Calculated properties

BeZn3S2Se2 (space group Cmm2)
functional: AM05
hole eff. mass (directional harmonic avg.): 0.400 mₑ

CaZnW2O8 (space group I-4)
functional: r²SCAN-L
average electron effective mass: 1.01 mₑ

calcite-type GaBO3
functional: PET-OMAD-S (machine-learned potential)
C44: 74.80 GPa
highest Γ-point phonon frequency of the simulation cell: 1224 cm⁻¹
Poisson's ratio (Voigt–Reuss–Hill average): 0.275
isotropic aggregate V_P: 8.243 km s⁻¹
transverse elastic wave velocity in the polycrystal: 4.593 km s⁻¹
Debye temperature from elastic wave velocities: 742.8 K

In5GaP4Sb2 (space group C222), +0.5% axial strain in the [010] direction
functional: GGA-PBEsol
V/N: 27.2 A^3/atom

LiGaC (space group F-43m)
functional: GGA-PBEsol
theoretical band gap: 0.93 eV

Ga4Al3PAs6 (space group R3m), in the unit cell of In4Al3PAs6
functional: r²SCAN
lowest zone-center optical phonon frequency (negative if imaginary): 38.46 cm⁻¹

La2CoNiSe6 (space group R-3)
functional: AM05
DOS near E_F (about ±0.2 eV): 0.610 states/eV per atom

LaOsSi3 (space group I4mm), in the unit cell of LaFeSi3
functional: HSE
DOS near E_F (about ±0.2 eV): 0.281 states/eV per atom

Ca4HgO5 (space group I4/m)
functional: MACE-MPA-0 (machine-learned potential)
C44: 62.74 GPa
Poisson's ratio (Voigt–Reuss–Hill average): 0.285
isotropic aggregate V_P: 5.698 km s⁻¹
transverse elastic wave velocity in the polycrystal: 3.122 km s⁻¹
Debye temperature from elastic wave velocities: 427.5 K

Nb6C2N (space group P312)
functional: r²SCAN
theoretical band gap: 0.00 eV

Ba2MnTeO6 (space group Fm-3m)
functional: MACE-MPA-0 (machine-learned potential)
remark: not the ground state
V/N: 14.5 A^3/atom
observed: volume = 13.84 Å³/atom (100 K, diffraction)

Cs3RbLi2P2 (space group Pm)
functional: r²SCAN
shortest Cs–neighbor distance in the first coordination shell: 3.637 Å
maximum first-shell bond length around cesium: 4.547 Å

L12 TiRh3
functional: vdW-DF3-opt2
DOS near E_F (about ±0.2 eV): 0.940 states/eV per atom
mean Fermi speed: 4.025 10⁵ m/s

B7P2Bi3Sb2 (space group R3m)
functional: GGA-PBEsol
lowest zone-center optical phonon frequency (negative if imaginary): 40.85 cm⁻¹

LaPtIn3 (space group I4mm), -1% biaxial strain in the (001) plane
functional: r²SCAN+D3(BJ)-ATM+SOC
V/N: 24.4 A^3/atom

AgHg2BSe4 (space group I-4), -1.6% biaxial strain in the (001) plane
functional: r²SCAN
V/N: 23.9 A^3/atom

Cd3SnSe4 (space group I-42m), -1% axial strain in the [100] direction
functional: r²SCAN
V/N: 31.0 A^3/atom

MgTiFe4 (space group F-43m)
functional: r²SCAN
remark: doubtful
net magnetic moment μ: 1.25 μB/atom

HfVN2 (space group P-6), on the lattice of NbVN2
functional: r²SCAN
DOS near E_F (about ±0.4 eV): 0.594 states/eV per atom

Sb3AsO4F4 (space group P1)
functional: r²SCAN+D3(BJ)
remark: without LO-TO splitting
highest-frequency Γ mode without LO–TO splitting: 754 cm⁻¹

rock-salt NaF (space group Fm-3m), -3% isotropic strain within the (111) plane
functional: HSE06+BSE
lowest direct exciton binding energy: 1.793 eV
energy of the first bright exciton: 7.010 eV
refractive index at λ = 589 nm from the Bethe–Salpeter equation: 1.417
observed: unstrained NaF (Fm-3m): exciton binding energy = 0.8 eV (tightly bound (Frenkel) exciton), refractive index = 1.32 (average index)

VTiRh6 (space group P4/mmm)
functional: r²SCAN+SOC
DOS near E_F (about ±0.2 eV): 0.630 states/eV per atom

Sn3Ge5 (space group P-4m2), -0.75% isotropic strain within the (110) plane
functional: r²SCAN
remark: without LO-TO splitting
highest-frequency Γ mode without LO–TO splitting: 260 cm⁻¹

VW2C2 (space group Immm)
functional: HSE
V/N: 11.0 A^3/atom